formula  space group  case  measured  method  remark  result
GaAl7P8  Pm  +1% uniaxial strain along [010]  -  r2SCAN  -  V/N 20.6 A^3/atom
Ni₆PtIrSi₈  Pm  -2.4% biaxial strain in the (001) plane  -  PBEsol  -  a-axis lattice constant 5.073 Å; lattice parameter b 3.308 Å; c 11.70 Å; density ρ 8.155 g/cm³; average distance from each atom to its closest neighbor 2.284 Å; minimum first-shell coordination distance d_min of Pt 2.350 Å
beta-Sn  I41/amd  -  volume = 27.05 Å³/atom (diffraction)  GFN1-xTB (tight binding)  -  V/N 22.2 A^3/atom
HfAl₂SrO₆  I4̄2m  -  -  r2SCAN  -  reciprocal of the direction-averaged inverse hole effective mass 1.006 m0
Mg₇S₆Se  Imm2  -  -  r2SCAN  -  formation energy from the elements -1.62 eV per atom
half-Heusler NiVAs  -  -  -  SevenNet-l3i5 (machine-learned potential)  -  lowest zone-centre optic mode frequency (negative when imaginary) 140.7 cm⁻¹
PtZrS₂Se₂  -  two-dimensional structure, +3% uniaxial strain in its plane, at right angles to a shortest lattice vector, other dimensions held  -  revPBE  doubtful  reciprocal of the direction-averaged inverse hole effective mass 0.375 m0
SrMnO3  C2221  -  ordered moment = 2.27 μB (4-layer polytype, for Mn, neutron powder diffraction)  HSE03  not the ground state  maximum atom-resolved spin moment 2.910 μ_B
ordered Na₂Mo₀.₅W₀.₅O₄  F4̄3m  -  -  r2SCAN  doubtful  CBM effective mass 7.93 m0
Fe2Co2N  P4/mmm  at 5 GPa  -  SevenNet-l3i5 (machine-learned potential)  -  V/N 9.8 A^3/atom
Fe₂BiScO₆  R3  spins alternating (0001) planes  -  LAK  -  net magnetic moment μ 0.00 μB/atom
ordered MoS₀.₅Se₁.₅  P2/m  +3% shear strain between [010] and [001]  -  MACE-MPA-0+D3(BJ) (machine-learned potential)  -  strain energy 0.616 meV/atom; shear stress τ 0.319 GPa